Computed values

Ca3GeS4 (space group Pmn21)
functional: HSE06
theoretical E_gap: 1.69 eV

Al2FeMgOs2Ru3Si7 (space group P-1), (10-1) slab
functional: r2SCAN+rVV10
remark: about 1.0 eV more on a face of like energy
semilocal ionisation potential IP = E_vac − E_V: 3.54 eV
electron affinity (semilocal DFT): 3.20 eV

Cr4AlB4 (space group Immm), (001) surface
functional: RPBE
ΔE_H (RPBE): -0.51 eV
ΔE_S (RPBE): -2.33 eV
difference in energy of adsorption (H minus S) at the GGA-RPBE level: 1.82 eV

S9V5 (space group C2/m)
functional: r²SCAN
compression modulus: 50 GPa

Co32Fe16Si15 (space group Im-3m), H interstitial (H_i)
functional: r²SCAN
binding energy for single-H insertion: 0.03 eV
effective volume of one added hydrogen atom: 1.9 Å³
change in total magnetic moment of the cell on adding one H atom: 0.99 μB
total moment difference M_tot(host) − M_tot(host + one H atom): -0.99 μB

SrHfGe2O7 (space group C2)
functional: r2SCAN+rVV10
net magnetization: 0.00 μB/atom

BaBiO2(NO3) (space group Cm), Si on N's site
functional: the study of a defect (r2SCAN, against HSE06's band edges, with one trapped carrier's self-interaction removed)
ΔH_f of the defect at E_F = E_VBM + E_g/2 in its most favorable growth limit: 1.82 eV

Ge2Hf2NiPS (space group P-3m1)
functional: r²SCAN
net magnetization: 0.00 μB/atom

cristobalite-like germanium diselenide (space group I-42d)
functional: r2SCAN+rVV10
E_form: -0.30 eV per atom
expt.: GeSe2 (phase not stated): formation enthalpy -90 kJ/mol (298 K)

SiSe2 (silicon diselenide) (space group P-3m1)
functional: optB86b-vdW
E_form: -0.33 eV per atom
expt.: SiSe2 (Ibam): formation enthalpy -180 kJ/mol (298 K, thermochemical tables)

Mn4GeSe8 (space group F-43m)
functional: r²SCAN
modulus of elasticity in shear: 19 GPa
Young's modulus of elasticity: 49 GPa

PbFe7(SO4)8(OH)7·H2O (space group P1)
functional: r2SCAN+U+rVV10
modulus of elasticity in shear: 36 GPa
Young's modulus of elasticity: 91 GPa

AlNi2Se4 (space group P-3m1)
functional: r2SCAN+rVV10
remark: the magnetic order is undecided
largest local moment: 1.20 μB
saturation magnetization: 0.07 T
magnitude of the spin polarization at the Fermi level: 70 %

ScAl4N5 (space group P63mc)
functional: r²SCAN
modulus of elasticity in shear: 117 GPa
Young's modulus of elasticity: 293 GPa

AlMoSi (space group C2), (201) slab
functional: r²SCAN
E_surf: 2.12 J/m²

InNi3S2Sn (space group R-3m), (0001) slab, sites: 2
functional: RPA, on RPBE's structures
CO adsorption energy (RPA): -0.18 eV

In4Si6Te2TiZr3 (space group Amm2)
functional: r²SCAN
mean atomic volume: 20.7 Å^3/atom

Ga8Pt3Tm3 (space group Immm), (100) slab
functional: r²SCAN
work function: 4.22 eV

Rb2Ca3Si4Te4O24 (space group R-3)
functional: r2SCAN+rVV10
density: 4.69 g cm⁻³
formation energy with respect to competing phases: 38 meV/atom
cohesive energy: 5.11 eV per atom

NiTa (space group P4/nmm), (102) slab, without spin polarization
functional: r²SCAN
E_surf: 2.75 J/m²

Au2N5Ti6 (space group R-3m), (0001) slab
functional: r²SCAN
E_surf: 0.95 J/m²

RuIr2Zn9 (space group P63/mmc)
functional: r²SCAN
compression modulus: 161 GPa

Be3LiNaO4 (space group C2/m)
functional: HSE06
theoretical min. direct gap: 6.82 eV

(VO)2(SO4)2·H2O (space group P-1), (001) slab
functional: r2SCAN+U+rVV10
valence band maximum below the vacuum level: 6.86 eV